DFT results

ScAlB₂N₄ (P3m1) by r2SCAN meta-GGA => me* 1.25 mₑ
AgTaO₃ (silver tantalate) (R3̄c), +4.5% uniaxial strain along [1-100] by r2SCAN+rVV10 => me* 0.47 mₑ
PbSnOBr₂ (Immm) by HSE06@PBE => theoretical energy gap 2.23 eV
Ba₃P₄ (Fdd2), on the lattice of Sr3P4 by TASK => me* 0.91 mₑ
ordered MgS₀.₅Se₀.₅ (P4̄m2), +1% uniaxial strain along [110], other dimensions held by GGA-PBEsol (remark: without LO-TO splitting) => highest Γ-point phonon frequency 321 1/cm
Hf4ZrN5 (I4/mmm), +2% biaxial strain in the (001) plane by DFT-LDA => volume per atom 11.6 A^3/atom
ordered Ta₀.₅Nb₀.₅C (Cm), +0.5% uniaxial strain along [001] by GGA-PBEsol => density of states within about 0.4 eV of the Fermi energy 0.336 states/eV per atom, ΔE vs. the undeformed cell 0.410 meV per atom, tension-positive uniaxial stress 2.404 GPa
K₄AgAuBi₂ (C2/m), +1% biaxial strain in the (100) plane, other dimensions held by r2SCAN meta-GGA => mean nearest-neighbour distance 3.209 Å, shortest center-to-vertex distance in the Au coordination polyhedron 2.763 Å, maximum first-shell Au–neighbour separation r_max 2.763 Å
TiSiO₄ (titanium orthosilicate) (Cmmm) by SevenNet-l3i5 (machine-learned potential) => lowest optical phonon frequency at Γ (imaginary shown as negative) 143.8 1/cm
ordered RuGe₀.₂₅Si₀.₇₅ (R3), +1% biaxial strain in the (0001) plane by HSE06@PBE (remark: doubtful: the step to a band edge, which was taken from another method's bands, may not hold here) => theoretical energy gap 0.26 eV
CsGaS₂-mC16 (C2/c), -0.5% uniaxial strain along [010] by PBE+D4 => volume per atom 31.3 A^3/atom; vs expt.: unstrained CsGaS2 (C2/c): volume 30.83 Å³/atom (diffraction)
PbFCl-type lanthanum oxide chloride, +4.5% biaxial strain in the (100) plane by GGA-PBE => lowest optical phonon frequency at Γ (imaginary shown as negative) 76.16 1/cm, average high-frequency dielectric constant 4.142, long-wavelength index of refraction (isotropic average) 2.035